DFT results

Task: estimate the r2SCAN meta-GGA result for monoclinic SrBeAsP in P21/m, No. 11.
Answer: average volume per atom 20.0 Å3/atom

Q: What does HSE06 hybrid DFT give for cubic Cs2YInH6 in Fm-3m, No. 225?
A: The average volume per atom is 21.9 Å3/atom.

Q: What does r2SCAN+rVV10 give for hexagonal PrPd6In6 in P6/mmm, No. 191?
A: The average volume per atom is 19.1 Å3/atom.

Task: estimate the r2SCAN+rVV10 result for hexagonal ScO(OH) in P63mc, No. 186.
Answer: average volume per atom 10.4 Å3/atom

Task: estimate the r2SCAN+rVV10 result for NaAlTe2 in Pna21.
Answer: average volume per atom 31.6 Å3/atom

Q: What does r2SCAN meta-GGA give for half-Heusler ScNiBi?
A: The average volume per atom is 19.9 Å3/atom.

Q: What does HSE06 hybrid DFT give for paraelectric LiNbO3?
A: The average volume per atom is 10.5 Å3/atom.
Measurements on it find a volume of 10.29 Å³/atom (diffraction).

Task: estimate the r2SCAN meta-GGA result for orthorhombic Li3Ce3RuSi2 in Amm2, No. 38.
Answer: average volume per atom 21.9 Å3/atom

Q: What does r2SCAN+rVV10 give for monoclinic Si2H2Te in P21/m, No. 11?
A: The average volume per atom is 20.8 Å3/atom.

Q: What does r2SCAN meta-GGA give for Ga3S4 in Pnnm?
A: The average volume per atom is 22.3 Å3/atom.

Q: What does r2SCAN meta-GGA give for tetragonal Ti2TaIn in P4/mmm, No. 123?
A: The average volume per atom is 18.3 Å3/atom.

Task: estimate the HSE06 hybrid DFT result for Ca3GeO in Pnma.
Answer: average volume per atom 21.0 Å3/atom
As measured, it has a volume of 21.12 Å³/atom (diffraction).

Q: What does GGA-PBEsol give for tetragonal PdCu4Al2 in I4/mmm, No. 139?
A: The average volume per atom is 12.5 Å3/atom.

Task: estimate the r2SCAN meta-GGA result for rhombohedral Sc3Cd4 in R-3, No. 148.
Answer: average volume per atom 21.6 Å3/atom

Task: estimate the r2SCAN meta-GGA result for rhombohedral CaHf(BO3)2 in R-3, No. 148.
Answer: average volume per atom 11.2 Å3/atom

Task: estimate the GGA-PBEsol result for orthorhombic Sr4NiAu in Pmc21, No. 26.
Answer: average volume per atom 35.4 Å3/atom

Task: estimate the HSE06+D3 result for Ag2MnCl4 in Cmmm.
Answer: average volume per atom 23.0 Å3/atom

Q: What does GGA-PBEsol give for tetragonal CaAl2S4 in I-4, No. 82?
A: The average volume per atom is 22.0 Å3/atom.

Q: What does r2SCAN meta-GGA give for RbAlSe2 in I-42d?
A: The average volume per atom is 30.2 Å3/atom.

Task: estimate the r2SCAN+rVV10 result for tetragonal PbAl2S4 in I4, No. 79.
Answer: average volume per atom 22.9 Å3/atom

Task: estimate the r2SCAN meta-GGA result for monoclinic Ag4ICl5 in C2/m, No. 12.
Answer: average volume per atom 23.8 Å3/atom

Q: What does r2SCAN+rVV10 give for monoclinic Si2P4O3F2 in P21, No. 4?
A: The average volume per atom is 16.9 Å3/atom.

Task: estimate the r2SCAN meta-GGA result for trigonal Li5BCH2 in P-3m1, No. 164.
Answer: average volume per atom 9.9 Å3/atom

Q: What does GGA-PBEsol give for orthorhombic Ni2SiS3 in Imm2, No. 44?
A: The average volume per atom is 15.7 Å3/atom.